Simulation summary

[GGA-PBEsol] Bi1 La2 Sc1 Se6 [Fm-3m], pressure: 1 GPa: lattice constant a = 10.37 Å, ρ = 5.989 g cm⁻³, avg. NN distance rNN = 2.760 Å, mean bond length between the Bi site and its 6 nearest neighbours = 2.671 Å
[HSE06] Mg2SnSiN4 [I-42m], at 4.5 GPa: lattice constant a = 4.462 Å, lattice parameter c = 9.393 Å, ρ = 4.465 g cm⁻³, avg. NN distance rNN = 1.863 Å, minimum first-shell distance around Sn = 2.062 Å, maximum distance from Sn to its first-shell neighbors = 2.062 Å
[HSE06] Ba3SrSn2O8 [Amm2]: lattice constant a = 5.844 Å, cell length b = 5.843 Å, lattice parameter c = 13.11 Å, ρ = 6.419 g cm⁻³, avg. NN distance rNN = 2.209 Å
[HSE06] KMgBiI6 [P312], at 3 GPa: lattice constant a = 7.523 Å, lattice parameter c = 6.979 Å, ρ = 5.019 g cm⁻³, avg. NN distance rNN = 2.923 Å, mean bond length between the I site and its 3 nearest neighbours = 3.056 Å
[r²SCAN] CoNi7Si2Ge2 [Pm]: lattice constant a = 5.065 Å, cell length b = 3.700 Å, lattice parameter c = 7.102 Å, ρ = 8.374 g cm⁻³, avg. NN distance rNN = 2.318 Å, conventional unit cell angle β = 90.38 degrees
[rVV10] Sn4 Te10 V1 [P-3m1], -2% axial strain in the [11-20] direction: lattice constant a = 4.288 Å, lattice parameter c = 30.51 Å, ρ = 6.287 g cm⁻³, avg. NN distance rNN = 2.995 Å, minimum first-shell distance around V = 2.824 Å, maximum distance from V to its first-shell neighbors = 2.841 Å
[rVV10] C20H10N4O2 [P-1]: lattice constant a = 3.691 Å, cell length b = 6.617 Å, lattice parameter c = 14.76 Å, ρ = 1.576 g cm⁻³, avg. NN distance rNN = 1.179 Å
[r²SCAN] HfTiSi4 [F222], -1.2% biaxial strain in the (001) plane: lattice constant a = 4.853 Å, cell length b = 8.321 Å, lattice parameter c = 8.756 Å, ρ = 6.362 g cm⁻³, avg. NN distance rNN = 2.581 Å, minimum first-shell distance around Si = 2.562 Å
[GGA-PBEsol] Fe1 Pd1 S2 [P-6m2], -1% axial strain in the [0001] direction: lattice constant a = 3.065 Å, ρ = 6.420 g cm⁻³, avg. NN distance rNN = 2.232 Å, maximum distance from S to its first-shell neighbors = 2.247 Å, strain averaged over the two transverse directions = 0.328 %
[r²SCAN] Al8 Nb1 Ni2 [Immm], (100) biaxial strain, ε = +1.5%: lattice constant a = 3.800 Å, cell length b = 7.278 Å, lattice parameter c = 11.95 Å, ρ = 4.282 g cm⁻³, avg. NN distance rNN = 2.583 Å, minimum first-shell distance around Ni = 2.524 Å
[r²SCAN] C1 Si13 [Imm2]: lattice constant a = 3.734 Å, cell length b = 26.29 Å, lattice parameter c = 5.275 Å, ρ = 2.418 g cm⁻³, avg. NN distance rNN = 2.224 Å, minimum first-shell distance around Si = 1.931 Å
[r²SCAN] Sc3HfN4 [Cmmm], -2% uniaxial strain along [001]: lattice constant a = 6.402 Å, cell length b = 9.044 Å, lattice parameter c = 3.121 Å, ρ = 6.788 g cm⁻³, avg. NN distance rNN = 2.228 Å, minimum first-shell distance around N = 2.213 Å
[r²SCAN] Sr7In3O2 [Cmmm], -1% uniaxial strain along [100]: lattice constant a = 5.079 Å, cell length b = 25.53 Å, lattice parameter c = 5.282 Å, ρ = 4.799 g cm⁻³, avg. NN distance rNN = 2.775 Å, minimum first-shell distance around In = 3.311 Å
[r²SCAN] C1 Mo2 N1 Ti2 [Imm2], (100) biaxial strain, ε = -3%: lattice constant a = 4.303 Å, cell length b = 4.145 Å, lattice parameter c = 8.247 Å, ρ = 7.082 g cm⁻³, avg. NN distance rNN = 2.026 Å, minimum first-shell distance around Ti = 2.005 Å
[r²SCAN] AuCuBr6 [R-3]: lattice constant a = 6.577 Å, lattice parameter c = 17.25 Å, ρ = 5.704 g cm⁻³, avg. NN distance rNN = 2.542 Å, minimum first-shell distance around Au = 2.575 Å, maximum distance from Au to its first-shell neighbors = 2.575 Å
[GGA-PBEsol] B1 Ga1 N2 [P3m1], (0001) biaxial strain, ε = -2%: lattice constant a = 2.816 Å, lattice parameter c = 4.815 Å, ρ = 5.452 g cm⁻³, avg. NN distance rNN = 1.639 Å, minimum first-shell distance around N = 1.504 Å, maximum distance from N to its first-shell neighbors = 1.923 Å
[HSE06+D3] Al1 Ga3 S1 Se3 [P3m1], (0001) biaxial strain, ε = -1.5%: lattice constant a = 3.653 Å, lattice parameter c = 32.88 Å, ρ = 4.414 g cm⁻³, avg. NN distance rNN = 2.405 Å, minimum first-shell distance around Ga = 2.348 Å, maximum distance from Ga to its first-shell neighbors = 2.503 Å
[r²SCAN] Al1 Sc5 Te4 [I4/m], pressure: 0.5 GPa: lattice constant a = 9.265 Å, lattice parameter c = 5.822 Å, ρ = 5.065 g cm⁻³, avg. NN distance rNN = 2.826 Å, mean bond length between the Al site and its 6 nearest neighbours = 2.793 Å
[r²SCAN] Lu1 Sc1 Si1 [I4/mmm], (001) biaxial strain, ε = -2%: lattice constant a = 4.077 Å, lattice parameter c = 15.20 Å, ρ = 6.519 g cm⁻³, avg. NN distance rNN = 2.870 Å, minimum first-shell distance around Sc = 2.855 Å, maximum distance from Sc to its first-shell neighbors = 2.883 Å
[PBE+U] Mn8 Ni1 O16 Zn3 [P-4m2]: lattice constant a = 6.185 Å, lattice parameter c = 8.164 Å
[r2SCAN+D3(BJ)] C2H6Cd [P21/c], pressure: 4 GPa: lattice constant a = 6.480 Å, cell length b = 7.212 Å, lattice parameter c = 6.886 Å, ρ = 3.231 g cm⁻³, avg. NN distance rNN = 1.202 Å, minimum first-shell distance around H = 1.085 Å
[GGA-PBEsol] Be1 Se2 Te2 Zn3 [Pmm2]: lattice constant a = 4.050 Å, cell length b = 4.064 Å, lattice parameter c = 11.49 Å, ρ = 5.431 g cm⁻³, avg. NN distance rNN = 2.454 Å
[r²SCAN] Y6P2SbAs3 [Cm]: lattice constant a = 21.50 Å, cell length b = 4.119 Å, lattice parameter c = 7.157 Å, ρ = 5.234 g cm⁻³, avg. NN distance rNN = 2.884 Å, conventional unit cell angle β = 109.4 degrees
[r²SCAN] Mn1 P1 Rh1 [P-62m]: lattice constant a = 6.224 Å, lattice parameter c = 3.582 Å, ρ = 7.825 g cm⁻³, avg. NN distance rNN = 2.389 Å; vs measured: a = 6.223, c = 3.585 Å (X-ray diffraction)
[GGA-PBEsol] Au4 Cu3 Zn1 [I4/mmm] (remark: doubtful): lattice constant a = 4.057 Å
[GGA-PBEsol] Mg1 S1 Se1 Zn1 [R3m], (10-10) biaxial strain, ε = +1%: lattice constant a = 3.978 Å, lattice parameter c = 19.74 Å, ρ = 3.661 g cm⁻³, avg. NN distance rNN = 2.390 Å, minimum first-shell distance around S = 2.333 Å, maximum distance from S to its first-shell neighbors = 2.444 Å
[GGA-PBEsol] B1 Co4 La1 [P6/mmm], magnetic ordering: ferromagnetic: lattice constant a = 5.059 Å, lattice parameter c = 6.733 Å, ρ = 8.577 g cm⁻³, avg. NN distance rNN = 2.248 Å; vs measured: B1 Co4 La1 (CeCo4B type, P6/mmm): a = 5.185 Å (298 K)
[GGA-PBEsol] As2 Ga1 In2 P1 [Imm2]: lattice constant a = 4.132 Å, cell length b = 12.48 Å, lattice parameter c = 5.887 Å, ρ = 5.255 g cm⁻³, avg. NN distance rNN = 2.474 Å
[r²SCAN] B4 Co1 Fe2 Ni1 [Pm], ordered variant in Amm2: lattice constant a = 2.885 Å, cell length b = 5.954 Å, lattice parameter c = 3.922 Å, ρ = 7.225 g cm⁻³, avg. NN distance rNN = 1.954 Å
[HSE06] N8 Pb3 Si3 [P-6], (0001) biaxial strain, ε = -1.6%: lattice constant a = 8.211 Å, lattice parameter c = 3.202 Å, ρ = 7.266 g cm⁻³, avg. NN distance rNN = 1.833 Å, minimum first-shell distance around Pb = 2.064 Å, maximum distance from Pb to its first-shell neighbors = 2.196 Å
[r²SCAN] Li1 O6 Pb2 Ti1 [R3]: lattice constant a = 5.451 Å, lattice parameter c = 14.70 Å, ρ = 7.442 g cm⁻³, avg. NN distance rNN = 2.021 Å
[r²SCAN] Hf2W7 [P-3m1], -1% biaxial strain in the (0001) plane: lattice constant a = 4.518 Å, lattice parameter c = 8.457 Å, ρ = 18.26 g cm⁻³, avg. NN distance rNN = 2.740 Å, minimum first-shell distance around Hf = 2.765 Å, maximum distance from Hf to its first-shell neighbors = 3.210 Å